Calculated properties

When 14H-silicon carbide (space group No. 156) is calculated with DFT-PBE, the energy of formation is -0.27 eV per atom. Experimentally, SiC (3C, F-43m) has a formation enthalpy of -62.7 kJ/mol (298 K).
When MgCd2ZnO4 (space group P3m1) (-1.5% biaxial strain in the (0001) plane) is calculated with HSEsol, the calculated smallest direct gap is 1.326 eV.
We ran PBE+D3(BJ) on WMoO4 (space group Cm) (at 1 GPa) and found that its longest distance from Mo to its first shell of neighbours is 2.058 Å and its change in volume is -1.737 %.
We ran DFT (LDA) on trigonal Cu₂GaAlO₄ (space group No. 164) (remark: without LO-TO splitting) and found that its top optical phonon is 799 cm⁻¹.
We ran r²SCAN+rVV10 on tetragonal BiFeO₂S (space group No. 99) (remark: not the ground state) and found that its largest spin moment on one atom is 3.818 μB.
We ran DFT (LDA) on cubic Zn₄SO₇ (space group No. 216) and found that its energy of formation is -1.26 eV per atom.
When orthorhombic ordered Ta₀.₁₂₅Nb₀.₈₇₅N (space group No. 25) (+4.5% [010] uniaxial strain) is calculated with DFT-r2SCAN, the density of states within about 0.4 eV of the Fermi level is 0.160 states/eV per atom, the energy relative to the unstrained cell is 38.36 meV/atom and the uniaxial stress, positive in tension is 25.92 GPa.
When a 2D form of PdTiMoSe₆ (-2.4% in-plane biaxial strain) is calculated with DFT-PBE (remark: doubtful), the density of states within about 0.2 eV of the Fermi level is 0.172 states/eV per atom.
When monoclinic HfTi₂VS₈ (space group No. 10) is calculated with DFT-PBEsol (remark: doubtful: the average over energy may be far from the value at the Fermi level itself, and can even change the other way), the density of states within about 0.4 eV of the Fermi level is 0.340 states/eV per atom.
We ran DFT-HSE06 on monoclinic ordered Ge₂.₅Sn₀.₅N₄ (space group No. 6) (+1% biaxial strain in (100), no Poisson relaxation) and found that its calculated band gap is 2.53 eV.
When trigonal Ge₃C (space group No. 156) (shear strain of +1.12% between the [112̄0] and [11̄00] directions) is calculated with MACE-MPA-0 (machine-learned potential), the energy relative to the unstrained cell is 0.193 meV/atom and the shear stress is 0.323 GPa.
We ran DFT-PBE on HfTiN2 (space group P-6m2) (on the lattice of HfZrN2) and found that its density of states within about 0.2 eV of the Fermi level is 0.328 states/eV per atom.
We ran MEAM (force field) on CsCl-type nickel monoaluminide (-1% (001) biaxial strain) and found that its energy relative to the unstrained cell is 1.461 meV/atom and its mean in-plane stress, positive in tension is -2.147 GPa.
When triclinic Co₂FeVO₆ (space group No. 2) is calculated with DFT-r2SCAN, the calculated gap between filled and empty bands at the mesh's k-points, which can be wider than the band gap (0 if under 0.1 eV) is 0.23 eV.
When trigonal InGa₃TeSe₃ (space group No. 156) (-2.4% (0001) biaxial strain) is calculated with PBE0@PBE, the calculated band gap is 2.17 eV.
We ran DFT-PBE on TaTiMo2 (space group P2/m) and found that its volume is 16.5 Å³ per atom.
We ran PET-OMAD-S (machine-learned potential) on trigonal Ta₂VSi₃C₆ (space group No. 156) and found that its volume is 11.7 Å³ per atom.
We ran PET-OMat-S (machine-learned potential) on cubic Y₂RuAlO₆ (space group No. 225) and found that its volume is 11.1 Å³ per atom.
We ran DFT-PBE on Be2CGe (space group P63/mmc) and found that its density is 3.811 g/cm³, its mean distance to the nearest neighbour is 2.083 Å, its lattice constant a is 2.966 Å, its lattice constant c is 11.75 Å and its mean distance from the Be site to its 3 nearest neighbours is 1.799 Å.
When alpha-tin monosulfide is calculated with r²SCAN+rVV10, the energy of formation is -0.56 eV per atom. Measurements on SnS (Pnma) find a formation enthalpy of -24 kcal/mol (298 K).
We ran PET-OMAD-S (machine-learned potential) on SiMoN2 (space group R-3m) and found that its energy of formation is -0.48 eV per atom.
We ran TASK on trigonal Cd₆S₂Se₃Te (space group No. 157) and found that its mean electron mass is 0.17 electron masses.
When ZrS2 (space group P21/c) (+1.6% biaxial strain in the (010) plane) is calculated with DFT-PBEsol, the hole mass (harmonic mean over directions) is 0.542 m_e, the energy relative to the unstrained cell is 2.448 meV/atom and the mean in-plane stress, positive in tension is 1.495 GPa.
We ran DFT-PBEsol on CsCl-type RuSi (space group Pm-3m) (-3% uniaxial strain along [110]) and found that its density of states within about 0.2 eV of the Fermi level is 0.110 states/eV per atom, its energy relative to the unstrained cell is 8.898 meV/atom and its uniaxial stress, positive in tension is -8.467 GPa.
When TiZrO4 (space group Cmmm) (on the lattice of TiGeO4) is calculated with DFT-HSE06, the calculated band gap is 3.98 eV. Measurements on unstrained TiZrO4 (alloy, Pbcn) find a band gap of 3.65 eV (diffuse reflectance at room temperature).
When B2 IrAl (space group No. 221) is calculated with MACE-MPA-0 (machine-learned potential), the bulk modulus is 266 GPa.
When Mo3ReS5Se3 (space group P3m1) (-1.6% biaxial strain in the (0001) plane) is calculated with PBE+D3(BJ), the lattice constant a is 3.159 Å, the lattice constant c is 24.60 Å, the density is 6.804 g/cm³, the mean distance to the nearest neighbour is 2.434 Å, the shortest distance from Re to its first shell of neighbours is 2.391 Å and the longest distance from Re to its first shell of neighbours is 2.394 Å.
When α-lead(II) oxide (space group No. 129) is calculated with HSE06@PBE, the calculated band gap is 2.01 eV. Experimentally, it has a band gap of 1.9 eV (litharge (α, tetragonal)).
We ran DFT-PBE on AuCu3-type ScIn3 (space group Pm-3m) (-2.4% uniaxial strain along [111]) and found that its density of states within about 0.2 eV of the Fermi level is 0.496 states/eV per atom.
When trigonal K₄SbTaO₆ (space group No. 143) (-4.5% [0001] uniaxial strain) is calculated with DFT-r2SCAN, the calculated band gap is 3.61 eV.
When L10 NiPt (space group No. 123) is calculated with AM05, the energy of formation is -0.07 eV per atom. As measured, Pt0.5Ni0.5 (alloy, Fm-3m) has a formation enthalpy of -9.264 kJ/mol (298 K, solid solution, from solid Pt and Ni).
When monoclinic InGa₂Al₂As₅ (space group No. 8) (-2% [010] uniaxial strain) is calculated with DFT-PBE, the longest distance from As to its first shell of neighbours is 2.657 Å and the mean transverse strain is 0.477 %.